At the PBE+D3 level, a 2D slab of alpha-stannous oxide (4 layers) shows an EA of 3.94 eV. As measured, SnO (P4/nmm) has an electron affinity of 3.8 eV (printed film about 4 nm thick, UPS). According to LDA, the (11-20) surface of Ga3P2As (space group P3m1) (3.9 Å film) has an EA of 3.99 eV. According to PBEsol, Cd2PCl (11-20) (space group P3m1, trigonal) (6.5 Å film) has an EA of 4.27 eV. At the PBEsol level, diamond cubic elemental silicon (001) (space group Fd-3m, cubic) (16.3 Å film, hydrogen-capped) shows an EA of 4.03 eV. At the PBEsol level, anatase-type zirconium oxide (110) (4.2 Å film) shows an EA of 2.54 eV. Experiment gives ZrO2 (phase not stated) an electron affinity of 2.4 eV. According to rSCAN, ordered Cd0.75Zn0.25Se (010) (space group Cm, monoclinic) (6.3 Å film) has an EA of 3.89 eV. According to rVV10, a 2D slab of CdSnSSe (space group R3m, rhombohedral) (2 layers) (remark: doubtful) has an EA of 4.58 eV. According to PBE, m-hafnium dioxide (001) (7.8 Å film) has an EA of 2.99 eV. In the lab, HfO2 (phase not stated) shows an electron affinity of 2.5 eV. According to rev-vdW-DF2, a 2D slab of ordered W0.5Mo0.5STe (space group Cm, monoclinic) (2 layers) has an EA of 4.04 eV. At the PBEsol level, the (11-20) surface of In3As2Sb (space group P3m1) (8.8 Å film) shows an EA of 4.03 eV. According to r2SCAN, In2BSb3 (100) (space group Imm2, orthorhombic) (8.4 Å film) has an EA of 4.28 eV. According to PBE, a 2D slab of WSTe (space group R3m, rhombohedral) (1 layer) (remark: doubtful) has an EA of 3.01 eV. At the PBE+D3 level, the (11-20) surface of Mg2ZnS3 (space group P-3m1) (9.1 Å film) shows an EA of 4.02 eV. At the PBE level, CdBa2As2 (100) (space group Cmc2_1, orthorhombic) (9.1 Å film) shows an EA of 2.84 eV. At the PW91 level, the (010) surface of Ga2AlAs3 (space group Imm2) (12.2 Å film) shows an EA of 3.98 eV. At the LDA level, chalcopyrite copper gallium selenide (110) (space group I-42d, tetragonal) (8.0 Å film) shows an EA of 4.48 eV. When CuGaSe2 (I-42d) is measured, the electron affinity is 4 eV. According to HSE06, Al2NP (11-20) (space group R3m, rhombohedral) (5.2 Å film) has an EA of 4.08 eV. According to PBE+D3(BJ), a sheet of SnPt4Se10 (space group C2/m) (2 layers) has an EA of 4.63 eV. At the PBEsol level, a 2D slab of PtSnSe3S shows an EA of 4.69 eV. At the RPBE level, the (11-20) surface of Pb2SnSe3 (space group P-3m1) (8.5 Å film) shows an EA of 3.49 eV. According to PBEsol+D3(BJ), rock-salt caesium chloride (001) (6.9 Å film) has an EA of 1.01 eV. According to PBE+D3, a 2D slab of lithium tellurite (Li2TeO3) (space group C2/c, monoclinic) (2 layers) has an EA of 2.07 eV. At the r2SCAN+D4 level, Ga2NP (11-20) (space group P3m1, trigonal) (7.0 Å film) shows an EA of 4.08 eV. At the PBE level, a 2D slab of orthorhombic tin(II) selenide (space group Pnma, orthorhombic) (2 layers) shows an EA of 3.47 eV. Experiment gives SnSe (orthorhombic (GeS-type, Pnma)) an electron affinity of 4.03 eV ((100) face, photoemission plus optical absorption). At the LDA level, the (100) surface of InGa2As3 (space group Imm2) (6.1 Å film) shows an EA of 4.96 eV. At the LAK level, B1 table salt (110) (11.9 Å film) shows an EA of 1.54 eV. Experiment gives NaCl (Fm-3m) an electron affinity of 0.5 eV. According to PBEsol+SOC, the (0001) surface of α-quartz GeO2 (space group P3121) (5.7 Å film) has an EA of 6.05 eV. At the PW91 level, the (11-20) surface of GaAlP2 (space group P3m1) (3.9 Å film) shows an EA of 3.66 eV. At the WC level, ordered In0.5Ga0.5N (11-20) (space group P3m1, trigonal) (6.7 Å film) shows an EA of 4.45 eV. At the revPBE level, ordered Hf0.5Zr0.5O2 (001) (space group P2_1/m, monoclinic) (21.4 Å film) (remark: doubtful: the cells may differ in a second way, such as a distortion that only some of them made, so their differences needn't come from the stated change) shows an EA of 2.10 eV. At the PBE level, ordered LiZnP0.5As0.5 (11-20) (space group R3m, rhombohedral) (4.1 Å film) shows an EA of 2.61 eV. At the HSE06 level, a 2D slab of hexagonal GST-124 (1 layer) shows an EA of 4.04 eV.